NiSbO$_{4}$ (I4$_{1}$md) by r2SCAN -> volume 11 Å³ per atom
MnCeBa$_{2}$O$_{5}$ (P2$_{1}$/c) by r2SCAN+U -> volume 18 Å³ per atom
WK$_{2}$Se$_{4}$ (Pnma) by r2SCAN+rVV10 -> volume 31 Å³ per atom
InMn$_{4}$Ti$_{5}$ (P4/mmm) by r2SCAN -> volume 15 Å³ per atom
SrNiO3 (Pm-3m) by r2SCAN -> volume 11 Å³ per atom
P$_{4}$S$_{9}$ (P2$_{1}$/m), non-spin-polarized by r2SCAN+D4 -> volume 27 Å³ per atom [measured: P4S9 (P21/c): volume 25.03 Å³/atom (diffraction)]
tetragonal perovskite CrKF$_{3}$ by r2SCAN+U -> volume 15 Å³ per atom [measured: volume 14.69 Å³/atom (diffraction)]
YAuS2 (R-3m) by HSE06 -> volume 27 Å³ per atom